When GaAl$_{2}$P$_{2}$As in P3m1 is calculated with PBE, the cell volume per atom is 21.8 Å³ per atom.
Measurements on FeAs (Pnma) find a volume of 13.82 Å³/atom (diffraction). We ran PBEsol on westerveldite (FeAs) and found that its cell volume per atom is 13.2 Å³ per atom.
We ran SevenNet-0 (machine-learned potential) on Mn4Ni3Pd in Im-3m (+1% biaxial strain in the (111) plane) and found that its cell volume per atom is 13.6 Å³ per atom.
When VMoSi$_{4}$ in P2 is calculated with PBE, the cell volume per atom is 13.2 Å³ per atom.